Computed values

DFT (PBE) predicts that ScMn5Sn2C2 (I4/mmm) (+1.5% biaxial strain in the (110) plane, other dimensions held) has a magnetic moment of 1.59 μ_B/atom.
r2SCAN meta-GGA predicts that Ti4C3 (R3m) (+2% uniaxial strain along [0001]) has a computed band gap E_g of 0.00 eV.
PET-OMAD-S (machine-learned potential) predicts that TiHfCN (Cm) has a G_H of 170.5 GPa, a VRH Young's modulus of 415.1 GPa, a Poisson's ratio ν_H in the Hill approximation of 0.217, a longitudinal sound velocity v_l (polycrystalline) of 6.960 km s⁻¹, a v_t (polycrystal) of 4.183 km s⁻¹ and a Debye temperature from elastic constants of 624.1 K. In the lab, TiHfCN (alloy, Fm-3m) shows a Poisson's ratio of 0.21 (sound velocity).
PBE+U predicts that BaP2V2O8 (P-3) has a formation energy of -2.73 eV per atom.
HSE03 predicts that ScInN2 (R-3m) (+0.8% biaxial strain in the (0001) plane) has a computed minimum vertical band gap of 3.433 eV.
PBE+U gives CsMnSnF7 (Cmcm) a magnetic moment of 0.00 μ_B/atom.
PET-OMat-S (machine-learned potential) gives CuPt-ordered InGaSb2 (R3m) (-1.5% biaxial strain in the (0001) plane) (remark: without LO-TO splitting) a highest optical phonon frequency at Γ of 197 cm^-1.
DFT (PBE) gives GeSi2O6 (C222) (+1.5% uniaxial strain along [010]) a lattice parameter along the a axis of 5.189 Å, a b lattice parameter of 9.279 Å, a c-axis lattice parameter of 5.678 Å, a D_calc of 2.731 g/cm³, an average distance from each atom to its closest neighbor of 1.648 Å and a min. O–1NN distance of 1.630 Å.
PBE+D3(BJ) predicts that CdCl2 (cadmium dichloride) (R-3m) has a computed minimum vertical band gap of 3.623 eV. As measured, it has a band gap of 6.4 eV (single crystal, near-normal-incidence reflectance).
LAK gives ZnSiN2 (P3m1) (+1.5% biaxial strain in the (0001) plane) a volume of 11.0 Å3/atom.
DFT (PBE) predicts that BaScInSi2 (Cmmm) (-1.2% biaxial strain in the (001) plane) has an electronic DOS in a window of about ±0.2 eV centered on the Fermi energy of 0.534 states/eV per atom and an average of the two in-plane principal stresses (tension taken as positive) of -0.789 GPa.
DFT (PBEsol) gives Ruddlesden–Popper Li2La2Ti3O10 (-2% biaxial strain in the (110) plane) an energy difference ΔE with respect to the unstrained lattice of 7.500 meV per atom and an average of the two in-plane principal stresses (tension taken as positive) of -5.029 GPa.
DFT (PBEsol) predicts that Co2Pd (P4/mmm) has an electronic DOS in a window of about ±0.2 eV centered on the Fermi energy of 1.711 states/eV per atom, a mean carrier speed at the Fermi energy of 2.339 10⁵ m/s, a spin polarization ratio near the Fermi energy of -83.91 % and a maximum spin magnetic moment on a single atom of 1.963 Bohr magnetons.
DFT (PBE) gives Sr2FeVO6 (P4/mmm) (at 16 GPa) a magnetic moment of 0.26 μ_B/atom.
DFT-LDA predicts that RbLaRu2O6 (P4/mmm) (on the lattice of KLaRu2O6) has a magnetic moment of 0.00 μ_B/atom.
DFT (PBE) predicts that CdZn2Te3 (P63mc) has a computed minimum vertical band gap of 0.944 eV.
PET-OMat-S (machine-learned potential) predicts that CoFeC4 (R-3m) has a volume of 7.8 Å3/atom.
PBE+U predicts that Na2CoSn2O6 (Fdd2) has a magnetic moment of 0.27 μ_B/atom.
DFT (PBEsol) gives Ta2VN3 (P-6) (+1.6% uniaxial strain along [1-100], other dimensions held) an energy difference ΔE with respect to the unstrained lattice of 4.218 meV per atom and a tension-positive uniaxial stress of 8.055 GPa.
PW91 predicts that Ba2YTi3O8 (P4/mmm) has a computed band gap E_g of 0.00 eV.
PBE+U predicts that InMnHfF7 (Cmcm) has a volume of 15.6 Å3/atom.
PET-OMat-S (machine-learned potential) predicts that Ti4Pt3NiGe4 (R3m) (+3% biaxial strain in the (0001) plane) has an energy difference ΔE with respect to the unstrained lattice of 25.63 meV per atom and an average of the two in-plane principal stresses (tension taken as positive) of 7.585 GPa.
PET-OMat-S (machine-learned potential) gives PdNi (P-3m1) a volume of 13.3 Å3/atom.
DFT (PBE) gives SiGe5N8 (I-4) a lattice parameter along the a axis of 6.830 Å, a c-axis lattice parameter of 6.768 Å, a D_calc of 5.294 g/cm³, an average distance from each atom to its closest neighbor of 1.819 Å, a min. Ge–1NN distance of 1.848 Å and a longest Ge bond length in the first coordination shell of 1.880 Å.